DFT results

GGA-PBEsol gives PaNb27V26C54 (P-3m1) a volume of 10 Å³ per atom.
r²SCAN predicts that monoclinic Zr₈Ni₇RuSi₈ (zirconium nickel ruthenium silicide) (Pm) has a volume of 15 Å³ per atom.
r2SCAN+U predicts that MnIn(PO4)2 (C2/m) has a volume of 11 Å³ per atom.
r²SCAN gives Ca7CuAl17Se32 (P1) a volume of 25 Å³ per atom.
r²SCAN predicts that trigonal Ca₃Bi₂Sc₃S₄ (calcium bismuth scandium sulfide) (P-3m1) has a volume of 23 Å³ per atom.
r2SCAN+rVV10 gives orthorhombic CuTe₂O₄I (Pca2₁) a volume of 18 Å³ per atom.
r²SCAN predicts that tetragonal intermetallic MnPd₄ (I4/m) has a volume of 15 Å³ per atom.
r2SCAN+rVV10 gives orthorhombic CsAs₂S₃ (Pmmn) a volume of 31 Å³ per atom.
r²SCAN gives rhombohedral LiIrO₂ (lithium iridium oxide) (R-3m) a volume of 10 Å³ per atom.
r2SCAN+rVV10 predicts that cubic RuTeSe (P2₁3) has a volume of 20 Å³ per atom.
In experiments on YI3 (R-3), the volume is 42.23 Å³/atom (293 K, diffraction). r2SCAN+rVV10 predicts that rhombohedral YI₃ (yttrium iodide) (R-3) has a volume of 42 Å³ per atom.
r2SCAN+rVV10 predicts that rhombohedral LiZnIn₇Te₈ (lithium zinc indium telluride) (R3m) has a volume of 34 Å³ per atom.